DFT results

ordered Cd0.5Zn0.5Te (space group P3m1), under biaxial strain of -0.5% in the (0001) plane
functional: bond-order (force field)
average volume per atom: 30 Å^3/atom

SnGeSiN4 (space group Pm), under biaxial strain of -1% in the (100) plane
functional: GGA-PBE
average volume per atom: 13 Å^3/atom

G-phase Ni16Zr6Si7
functional: GGA-PBE
average volume per atom: 13 Å^3/atom

B2PN (space group P-4m2), under biaxial strain of -1.6% in the (001) plane
functional: r²SCAN
average volume per atom: 8 Å^3/atom

zeta-Fe2N-type tungsten hemicarbide, [001] axis strained uniaxially by -1.6%
functional: PET-OMat-S (machine-learned potential)
average volume per atom: 13 Å^3/atom

CdS (space group P63mc)
functional: r²SCAN
average volume per atom: 25 Å^3/atom
measured: CdS (F-43m): volume = 24.81 Å³/atom (diffraction)

PdCo (space group Pm-3m)
functional: LDA
average volume per atom: 12 Å^3/atom

CeLaBr6 (space group P-6), [11-20] axis strained uniaxially by +1%
functional: PET-OMat-S (machine-learned potential)
average volume per atom: 32 Å^3/atom